First-principles data

## Mg6Ga2N (space group Fm-3m, No. 225)
r2SCAN results
lattice parameter along the a axis: 8.577 angstrom
theoretical density: 3.151 g/cm^3
average distance from each atom to its closest neighbor: 2.317 angstrom

## silver tetrachloroaurate (space group C2/c, No. 15)
r2SCAN+D3(BJ) results
lattice parameter along the a axis: 12.43 angstrom
unit cell dimension b: 4.068 angstrom
cell length c: 13.06 angstrom
theoretical density: 5.093 g/cm^3
average distance from each atom to its closest neighbor: 2.371 angstrom
β (conventional cell): 118.1 °
experimental value: b = 4.101 Å (on the paper's own axes)

## RbScTe2 (space group R-3m, No. 166), -1% uniaxial strain along [1-100]
r2SCAN results
lattice parameter along the a axis: 4.303 angstrom
cell length c: 25.39 angstrom
theoretical density: 4.688 g/cm^3
average distance from each atom to its closest neighbor: 3.123 angstrom
shortest Te nearest-neighbour distance: 2.958 angstrom
distance from Te to its farthest first-shell neighbor: 2.971 angstrom

## ZrAuZn4 (space group P6/mmm, No. 191)
r2SCAN results
lattice parameter along the a axis: 4.294 angstrom
cell length c: 6.001 angstrom
theoretical density: 9.527 g/cm^3
average distance from each atom to its closest neighbor: 2.619 angstrom

## BSe (space group R-3m)
r2SCAN+D3(BJ) results
lattice parameter along the a axis: 3.251 angstrom
cell length c: 21.20 angstrom
theoretical density: 4.610 g/cm^3
average distance from each atom to its closest neighbor: 1.885 angstrom
shortest B nearest-neighbour distance: 1.680 angstrom
distance from B to its farthest first-shell neighbor: 1.680 angstrom

## PtTe (space group R3m, No. 160)
r2SCAN results
lattice parameter along the a axis: 11.08 angstrom
cell length c: 3.825 angstrom
theoretical density: 11.86 g/cm^3
average distance from each atom to its closest neighbor: 2.629 angstrom

## In4NPAs2 (space group P3m1, No. 156)
r2SCAN results
lattice parameter along the a axis: 4.088 angstrom
cell length c: 13.47 angstrom
theoretical density: 5.574 g/cm^3
average distance from each atom to its closest neighbor: 2.438 angstrom
shortest In nearest-neighbour distance: 2.165 angstrom
distance from In to its farthest first-shell neighbor: 2.646 angstrom

## Li2YO6I (space group R-3, No. 148), at 8 GPa
r2SCAN results
lattice parameter along the a axis: 5.028 angstrom
cell length c: 14.89 angstrom
theoretical density: 4.977 g/cm^3
average distance from each atom to its closest neighbor: 1.903 angstrom
shortest Li nearest-neighbour distance: 1.895 angstrom
distance from Li to its farthest first-shell neighbor: 1.895 angstrom

## BaTlSCl (space group R3m, No. 160)
r2SCAN+rVV10 results
lattice parameter along the a axis: 4.478 angstrom
cell length c: 23.01 angstrom
theoretical density: 5.101 g/cm^3
average distance from each atom to its closest neighbor: 3.092 angstrom
average distance between Ba and its 6 nearest neighbours: 3.097 angstrom

## GaAl4PAs4 (space group Imm2), at 3 GPa
r2SCAN results
lattice parameter along the a axis: 3.939 angstrom
unit cell dimension b: 19.69 angstrom
cell length c: 5.563 angstrom
theoretical density: 3.913 g/cm^3
average distance from each atom to its closest neighbor: 2.394 angstrom
shortest Ga nearest-neighbour distance: 2.371 angstrom

## GaAl3BAs5 (space group R3m), -1.5% biaxial strain in the (0001) plane
HSE06 results
lattice parameter along the a axis: 3.839 angstrom
cell length c: 48.50 angstrom
theoretical density: 4.314 g/cm^3
average distance from each atom to its closest neighbor: 2.323 angstrom
shortest As nearest-neighbour distance: 2.075 angstrom
distance from As to its farthest first-shell neighbor: 2.470 angstrom

## La2PdCuGe2 (space group P-6m2, No. 187), +2.4% uniaxial strain along [1-100]
r2SCAN results
lattice parameter along the a axis: 4.380 angstrom
cell length c: 8.401 angstrom
theoretical density: 7.179 g/cm^3
average distance from each atom to its closest neighbor: 2.743 angstrom
shortest La nearest-neighbour distance: 3.236 angstrom
distance from La to its farthest first-shell neighbor: 3.329 angstrom

## Sc6TaNbO2 (space group Fm-3m, No. 225)
r2SCAN results
lattice parameter along the a axis: 8.845 angstrom
theoretical density: 5.524 g/cm^3
average distance from each atom to its closest neighbor: 2.395 angstrom

## ordered Hf0.5Ti0.5Au (space group P4mm, No. 99)
r2SCAN results
lattice parameter along the a axis: 3.415 angstrom
cell length c: 6.198 angstrom
theoretical density: 14.25 g/cm^3
average distance from each atom to its closest neighbor: 2.788 angstrom
shortest Au nearest-neighbour distance: 2.747 angstrom
distance from Au to its farthest first-shell neighbor: 3.415 angstrom

## delafossite PtCoO2
r2SCAN results
lattice parameter along the a axis: 2.823 angstrom
cell length c: 17.79 angstrom
theoretical density: 11.61 g/cm^3
average distance from each atom to its closest neighbor: 1.921 angstrom
shortest Co nearest-neighbour distance: 1.895 angstrom
distance from Co to its farthest first-shell neighbor: 1.895 angstrom
experimental value: a = 2.82, c = 17.8 Å (delafossite)

## W2Mo (space group Cmmm, No. 65)
r2SCAN results
lattice parameter along the a axis: 4.473 angstrom
unit cell dimension b: 13.42 angstrom
cell length c: 3.162 angstrom
theoretical density: 16.23 g/cm^3
average distance from each atom to its closest neighbor: 2.737 angstrom

## Sr2PbSnO6 (space group P21/c, No. 14), at 12 GPa
HSE06 results
lattice parameter along the a axis: 5.647 angstrom
unit cell dimension b: 5.713 angstrom
cell length c: 9.797 angstrom
theoretical density: 7.672 g/cm^3
average distance from each atom to its closest neighbor: 2.113 angstrom
shortest Sn nearest-neighbour distance: 2.022 angstrom

## ScW5 (space group P2/m, No. 10)
r2SCAN results
lattice parameter along the a axis: 4.490 angstrom
unit cell dimension b: 4.525 angstrom
cell length c: 5.333 angstrom
theoretical density: 16.28 g/cm^3
average distance from each atom to its closest neighbor: 2.725 angstrom
average distance between Sc and its 14 nearest neighbours: 2.966 angstrom

## LiLa2NbO6 (space group R3, No. 146)
PBEsol results
lattice parameter along the a axis: 5.660 angstrom
cell length c: 13.43 angstrom
theoretical density: 6.332 g/cm^3
average distance from each atom to its closest neighbor: 2.063 angstrom

## ordered Sn0.75Ge0.25O2 (space group C2/m, No. 12)
r2SCAN results
lattice parameter along the a axis: 9.292 angstrom
unit cell dimension b: 6.246 angstrom
cell length c: 4.694 angstrom
theoretical density: 6.788 g/cm^3
average distance from each atom to its closest neighbor: 1.961 angstrom
β (conventional cell): 90.24 °

## 2H-WSe2 (space group P63/mmc), at 1 GPa
r2SCAN+D3(BJ) results
lattice parameter along the a axis: 3.289 angstrom
cell length c: 12.88 angstrom
theoretical density: 9.406 g/cm^3
average distance from each atom to its closest neighbor: 2.527 angstrom
shortest Se nearest-neighbour distance: 2.527 angstrom
distance from Se to its farthest first-shell neighbor: 2.527 angstrom
experimental value: WSe2 (2H, P63/mmc) at ambient pressure: a = 3.286 Å; WSe2 (P63/mmc) at ambient pressure: density 9.2 g/cm³

## NdNi4Cd (space group F-43m, No. 216)
PBEsol results
lattice parameter along the a axis: 6.969 angstrom
theoretical density: 9.646 g/cm^3
average distance from each atom to its closest neighbor: 2.592 angstrom

## CuBiW2O8 (space group P1, No. 1), +1% biaxial strain in the (001) plane
PBEsol results
lattice parameter along the a axis: 5.059 angstrom
unit cell dimension b: 6.082 angstrom
cell length c: 6.118 angstrom
theoretical density: 7.956 g/cm^3
average distance from each atom to its closest neighbor: 1.877 angstrom
shortest Cu nearest-neighbour distance: 1.843 angstrom
experimental value: CuBiW2O8 (P1): a = 6.074, b = 6.083, c = 5.006 Å (crystal structure determination, on the paper's own axes)

## CoAuSn4 (space group P4/mmm, No. 123)
r2SCAN results
lattice parameter along the a axis: 4.488 angstrom
cell length c: 6.597 angstrom
theoretical density: 9.131 g/cm^3
average distance from each atom to its closest neighbor: 2.734 angstrom